{"compound": "In4NPAs2", "space_group": "R3m, rhombohedral", "method": "PET-OMat-S (machine-learned potential)", "incompressibility [GPa]": 58}
{"compound": "beta-Si3N4", "space_group": "P63/m", "system": "started as P63", "method": "non-SCC DFTB (tight binding)", "incompressibility [GPa]": 315, "lab value": "bulk modulus 270 GPa (equation of state)"}
{"compound": "TiMgS3", "space_group": "P1, triclinic", "method": "MACE-MPA-0 (machine-learned potential)", "incompressibility [GPa]": 37}
{"compound": "boron monophosphide", "space_group": "P-6m2, hexagonal", "method": "GFN1-xTB (tight binding)", "incompressibility [GPa]": 76, "lab value": "BP (F-43m): bulk modulus 172 GPa"}
{"compound": "Ag3Pt", "space_group": "Pm-3m, cubic", "method": "vdW-DF2", "incompressibility [GPa]": 86}
{"compound": "Sc2CF2", "space_group": "P-3m1, trigonal", "method": "SevenNet-l3i5 (machine-learned potential)", "incompressibility [GPa]": 65}
{"compound": "HgZn5S6", "space_group": "P3m1, trigonal", "method": "PET-OMat-S (machine-learned potential)", "incompressibility [GPa]": 65}
{"compound": "LiY6Ca", "space_group": "P-6m2, hexagonal", "method": "PET-MAD-S 1.6 (machine-learned potential)", "incompressibility [GPa]": 31}
{"compound": "B4N3P", "space_group": "Cm, monoclinic", "method": "PET-OMat-S (machine-learned potential)", "incompressibility [GPa]": 272}
{"compound": "Ni8CoMn3", "space_group": "P4/mmm, tetragonal", "method": "MEAM (force field)", "incompressibility [GPa]": 177}
{"compound": "marcasite-type ruthenium diarsenide", "space_group": "Pnnm, orthorhombic", "method": "PET-OMAD-S+D3(BJ) (machine-learned potential)", "incompressibility [GPa]": 163}
{"compound": "InBN2", "space_group": "P-4m2, tetragonal", "method": "PBEsol", "incompressibility [GPa]": 219}
{"compound": "Bi3Eu", "space_group": "P4/mmm, tetragonal", "method": "SevenNet-l3i5 (machine-learned potential)", "incompressibility [GPa]": 46}
{"compound": "cubic SrHfO3", "space_group": "Pm-3m", "method": "SevenNet-0 (machine-learned potential)", "incompressibility [GPa]": 168}
{"compound": "Zn2Hg3Mg3Se8", "space_group": "Cmm2, orthorhombic", "system": "on the lattice of Cd3Hg3Zn2Se8", "method": "PBEsol", "incompressibility [GPa]": 46}
{"compound": "GaN", "space_group": "P63/mmc", "method": "LDA", "incompressibility [GPa]": 178, "lab value": "GaN (wurtzite, P63mc): bulk modulus 195 GPa"}